| compound | symmetry | case | experimental value | functional | remark | result |
|---|---|---|---|---|---|---|
| CsI4 | P21/c | (001) surface, 15.3 Å film | - | PBEsol | - | surface energy 0.07 J/m² |
| SrLa2Ag | P4mm | - | - | r²SCAN+D3(BJ)-ATM+SOC | - | calculated band gap 0.00 eV |
| Cs4Cu2SbBi | Amm2 | - | - | r²SCAN+D4 | doubtful: it includes the strain energy of another functional's geometry | energy of formation -0.33 eV per atom |
| Sc5Ge2Te2 | Cmce | - | - | r²SCAN+D3(BJ) | - | density of states within about 0.4 eV of the Fermi level 0.772 states/eV per atom |
| AgIn5S4Se4 | P-42m | zinc-for-indium substitution (next to 2 S and 2 Se), sublattice concentration 1/10 | - | PBEsol | - | substitution energy 0.27 eV |
| NaCaClBr2 | Cmcm | - | - | HISS | - | calculated widest gap near the Fermi level 6.051 eV; calculated gap between filled and empty levels 6.051 eV |
| CdZn3S3Se | Cm | neutral sulfur on the selenium site, pure-element reservoirs, 32-atom supercell | - | LDA | doubtful: it includes the strain energy of another functional's geometry | defect formation energy -0.36 eV |
| MgYPdAu | F-43m | (110) surface, 4.8 Å film | - | r²SCAN+SOC | - | calculated band gap 0.00 eV |
| body-centered tetragonal indium | - | - | volume 25.49 Å³/atom (diffraction) | r²SCAN-L | - | volume 26.9 Å³ per atom |
| HfZrZn4 | - | (100)-oriented film, approximately 8 Å in thickness, {11-20}-oriented in the parent hexagonal frame, mercury in place of the outermost zinc | - | PBEsol | - | mean distance to the nearest neighbour 2.673 Å; height between the outermost atoms 7.511 Å; distance from a replaced site to the nearest atom of the rest of the film 2.885 Å |
| MgZnPbMnO6 | R3 | - | - | PBEsol | - | shear modulus (Hill average) 71.33 GPa; Young's modulus (Hill average) 187.7 GPa; elastic constant C11 287.6 GPa; elastic constant C12 140.0 GPa; elastic constant C13 113.1 GPa; elastic constant C33 236.5 GPa |
| Ir8Mg5CdSi2 | Amm2 | - | - | HSE12s | - | volume 14.1 Å³ per atom |
| La3CoGa3Sn2 | P-62m | (10-10) surface, 6.4 Å film | - | r2SCAN | - | work function 3.44 eV |
| W2IrPt | P4/mmm | - | - | PET-OMat-S (machine-learned potential) | - | shear modulus (Hill average) 161.1 GPa; Young's modulus (Hill average) 409.6 GPa; elastic constant C11 603.8 GPa; elastic constant C12 99.96 GPa; elastic constant C13 192.4 GPa; elastic constant C33 510.0 GPa |
| Cd2Hg2ZnSe5 | I-4m2 | (100) surface plane, 4.2 Å thick film | - | HSE06 | - | calculated smallest direct gap 2.186 eV |
| molybdenum mononitride (MoN) | P63/mmc | lutetium-for-molybdenum substitution (site 1 of 2), sublattice concentration 1/16 | - | PBEsol | - | density of states within about 0.4 eV of the Fermi level 0.402 states/eV per atom |